| crystal | symmetry | case | functional | result | lab value |
|---|---|---|---|---|---|
| W7PoO24 | P-1 | - | r2SCAN+U | shear modulus 55 GPa; E 122 GPa | - |
| Cu2Al2Te3Se | P2221 | - | HSE06 hybrid DFT | calculated E_gap 2.08 eV | - |
| MoBe2B2 | P-3m1 | - | a learned potential, on a structure that the potential relaxed and DFT didn't | volume of the MLFF-optimized structure without DFT optimization 9.05 Å³ per atom; MLIP formation energy (MLIP-relaxed structure, no DFT relaxation) -0.083 eV/atom; machine-learned force field energy above the hull of competing phases (MLFF-optimised geometry, not optimised by DFT) 183 meV per atom | - |
| Mn3TiN4 | I4/mmm | - | r2SCAN meta-GGA | density ρ 5.93 g/cm3; energy relative to competing phases 19 meV per atom; energy of cohesion 5.10 eV/atom; total DOS at the Fermi energy 0.31 per eV per atom | - |
| Y3Ni4(010) surface | Cmcm | - | r2SCAN meta-GGA | surface energy per unit area 1.26 J m⁻² | - |
| BaAg3Al2 | Cmcm | - | r2SCAN meta-GGA | total magnetic moment per atom 0.00 μ_B/atom | - |
| TiPtSi | F-43m | - | r2SCAN meta-GGA | formation energy -1.06 eV/atom | - |
| Li2ZrO3 | C2/c | - | r2SCAN meta-GGA | formation energy -2.92 eV/atom | - |
| Zn7Ge(SH)12F4 | C2 | - | r2SCAN meta-GGA | atomic volume 17.9 Å³ per atom | - |
| Mg3Ni2 | P4132 | (211) surface, no spin | r2SCAN meta-GGA | work function Φ 3.51 eV | - |
| Hf3Sn2B3 | Imma | - | r2SCAN meta-GGA | atomic volume 16.1 Å³ per atom | - |
| ZnSiO2(OH)2 | P2/c | - | r2SCAN+D4 | atomic volume 9.9 Å³ per atom | - |
| ZnGeP2 | Pna21 | - | r2SCAN meta-GGA | atomic volume 19.9 Å³ per atom | ZnGeP2 (I-42d): volume 20.05 Å³/atom (diffraction) |
| LuScAl2O6 | P21/m | - | HSE06 hybrid DFT | formation energy -3.42 eV/atom | - |
| Na2ZnNiO4 | P2/c | - | r2SCAN meta-GGA | density ρ 4.85 g/cm3; energy relative to competing phases -21 meV per atom; energy of cohesion 3.92 eV/atom | - |
| PbS2 | I4/mcm | - | r2SCAN+rVV10 | formation energy -0.42 eV/atom | - |